| Formula | Space group | Method | Remark | Result | experiment |
|---|---|---|---|---|---|
| C2H10O3S | P21/c | r²SCAN+rVV10 | - | atomic volume 8.8 A^3/atom | volume 9.62 Å³/atom (175 K, diffraction) |
| In7Sn5Bi | Cm, no. 8 | DFT (r2SCAN) | - | Vzz(Bi) 12.2 ×10²¹ V/m²; asymmetry parameter of the electric field gradient at Bi 0.24; magnitude of e²qQ/h at the Bi site 124 MHz; highest Bi NQR frequency 20.6 MHz | - |
| YScMgRu | P4mm, no. 99 | DFT (r2SCAN) | - | magnitude of e²qQ/h at the Ru site 45.3 MHz; highest Ru NQR frequency 13.6 MHz | - |
| YRu | P63/mmc, no. 194 | DFT (r2SCAN) | - | average QTAIM atomic volume of Y 17.0 Å^3; average QTAIM atomic volume of Ru 28.9 Å^3 | - |
| Y5Ru2Pt | I4/mcm | DFT (r2SCAN) | - | free-carrier plasma frequency 2.12 eV; r.m.s. Fermi speed 2.36 ×10⁵ m/s; bulk resistivity × electron mean free path 28.1 ×10⁻¹⁶ Ω m²; lowest free-carrier plasma energy 1.95 eV; Drude plasma energy (maximum over directions) 2.19 eV; product of bulk resistivity and mean free path (ρ0λ) along the optimal axis 26.7 ×10⁻¹⁶ Ω m² | - |
| C8H5CuN2O2 | P21/c, no. 14 | r²SCAN+rVV10 | - | effective mass of electrons in the layer plane 1.3 m_0; electron DOS effective mass 2.1 m_0; Nc at 300 K 7.7e+19 per cm³; energy difference between the first and second conduction bands 0.00 eV; effective mass of a hole (m*h) 21 m_0; effective hole mass in the layer plane 14 m_0 | - |
| C3H8CoN2O6 | P212121, no. 19 | r²SCAN+U+rVV10 | - | average N Bader charge -0.78 e; average H Bader charge 0.33 e; average Co Bader charge 1.47 e; average C Bader charge 1.70 e; average O Bader charge -1.28 e | - |
| C2H7N4NaO2 | Pnma, no. 62 | r²SCAN+rVV10 | - | average Na Bader charge 0.89 e; average C Bader charge 0.53 e; average O Bader charge -1.27 e; average N Bader charge -0.50 e; average H Bader charge 0.37 e | - |
| SrPd4In2Al | R-3m, no. 166 | DFT (r2SCAN) | - | shear modulus of elasticity 28.3 GPa; Young's modulus 75.6 GPa; Poisson's ratio ν 0.34; calculated density 8.05 g cm⁻³; modulus of hydrostatic compression 69.6 GPa; elastic anisotropy index Aᵁ 0.56 | - |
| Sr10CuRu4O20 | I4/m, no. 87 | DFT (r2SCAN) | - | electron effective mass in the ab plane 3.4 m_0 | - |
| V8AlGe2 | C2/m, no. 12 | DFT (r2SCAN) | - | free-carrier plasma frequency 1.75 eV; r.m.s. Fermi speed 1.71 ×10⁵ m/s; bulk resistivity × electron mean free path 29.8 ×10⁻¹⁶ Ω m²; lowest free-carrier plasma energy 1.47 eV; Drude plasma energy (maximum over directions) 1.94 eV; product of bulk resistivity and mean free path (ρ0λ) along the optimal axis 26.3 ×10⁻¹⁶ Ω m² | - |
| SrIn12Bi6 | R-3, no. 148 | r²SCAN+rVV10 | - | average Sr Bader charge 1.32 e; average In Bader charge 0.10 e; average Bi Bader charge -0.42 e | - |
| Zn2Ga6Al | R3, no. 146 | DFT (r2SCAN) | - | dNN(Zn–Zn) 2.52 angstrom; distance between the nearest zinc and aluminum atoms 2.54 angstrom; distance between the nearest zinc and gallium atoms 2.61 angstrom | - |
| ScZr4In5 | P4/mmm | DFT (r2SCAN) | metallic, and in good metals electrons carry most of the heat | ratio of bulk modulus to shear modulus 1.80; P-wave velocity VP 4.69 km s⁻¹; shear wave velocity 2.65 km s⁻¹; mean sound speed 2.94 km s⁻¹; Debye temperature TD 313 K; minimum lattice thermal conductivity 0.71 W/m·K | - |
| CaLa6Mg | C2/m, no. 12 | DFT (r2SCAN) | - | atomic volume 36.4 A^3/atom | - |
| La2ScSn | P4/mmm | DFT (r2SCAN) | - | magnetic moment 0.00 μB per atom | - |
| Na9O2Br3 | P-3m1, no. 164 | DFT (r2SCAN) | - | in-plane (ab) hole effective mass 2.2 m_0; hole eff. mass (c direction) 0.70 m_0 | - |
| Hf6PtSe2 | P-62m, no. 189 | DFT (r2SCAN) | - | bulk modulus K 141 GPa | - |
| CsTl2HCl4 | Fmm2, no. 42 | r²SCAN+rVV10 | - | energy above the ground-state hull 83 meV atom⁻¹; E_coh 2.93 eV atom⁻¹; calculated density 4.84 g cm⁻³; E_form (SOC) -1.250 eV atom⁻¹ | - |
| LaNi3Rh2 | Cmmm | DFT (r2SCAN) | - | width of the hyperbolic region 0.00 eV; mean ε2 over 800–2500 nm (interband only, no Drude term) 54 | - |
| TlGdSiS4 | P21, no. 4 | hybrid DFT (HSE06) | - | theoretical E_gap 3.49 eV | - |
| La2Pd3PtGa2 | P3m1, no. 156 | DFT (r2SCAN) | - | spectral reflectance R(λ) at 450 nm 40 %; spectral reflectance R(λ) at 550 nm 39 %; spectral reflectance R(λ) at 633 nm 49 %; spectral reflectance R(λ) at 650 nm 53 % | - |
| La4ScAg | P4/mmm | DFT (r2SCAN) | - | real part of the dielectric constant at a wavelength of 633 nm -9.3; dielectric loss factor ε″ at 633 nm wavelength 21 | - |
| KPu2F8 | C2/m | DFT (r2SCAN) | - | stiffness coefficient c44 10.5 GPa; stiffness coefficient c55 28.6 GPa; stiffness coefficient c66 11.2 GPa; stiffness coefficient c15 -3.2 GPa; stiffness coefficient c25 -11.0 GPa; stiffness coefficient c35 -22.9 GPa | - |
| SiS2 | P21/c, no. 14 | r²SCAN+rVV10 | - | stiffness coefficient c46 2.0 GPa | - |
| Y3Ir2Ge4 | C2/m, no. 12 | DFT (r2SCAN) | - | free-carrier plasma frequency 2.72 eV; r.m.s. Fermi speed 3.54 ×10⁵ m/s; bulk resistivity × electron mean free path 26.1 ×10⁻¹⁶ Ω m²; lowest free-carrier plasma energy 2.12 eV; Drude plasma energy (maximum over directions) 3.05 eV; product of bulk resistivity and mean free path (ρ0λ) along the optimal axis 21.9 ×10⁻¹⁶ Ω m² | - |
| La6AsSe5 | C2/m, no. 12 | r²SCAN+rVV10 | - | mean ε2 over 800–2500 nm (interband only, no Drude term) 1.8 | - |
| RhPdZnAl | P4mm, no. 99 | DFT (r2SCAN) | - | distance between the nearest rhodium and aluminum atoms 2.54 angstrom; distance between the nearest rhodium and zinc atoms 2.61 angstrom; distance between the nearest palladium and aluminum atoms 2.63 angstrom | - |
| Y6NiSe3S2 | C2/m, no. 12 | DFT (r2SCAN) | - | spectral reflectance R(λ) at 450 nm 23 %; spectral reflectance R(λ) at 550 nm 27 %; spectral reflectance R(λ) at 633 nm 31 %; spectral reflectance R(λ) at 650 nm 33 % | - |
| SrZnSi | P63/mmc, no. 194 | DFT (r2SCAN) | - | CIE L* 75; color coordinate a* -4; CIELAB b* 13; C* value in CIELAB color space 14 | - |
| Ti5Ni6Zn | Immm, no. 71 | DFT (r2SCAN) | - | DOS(EF) 0.87 per eV per atom | - |
| C12H14ClN5O2S | P-1, no. 2 | r²SCAN+rVV10 | - | theoretical Eg^dir 3.66 eV | - |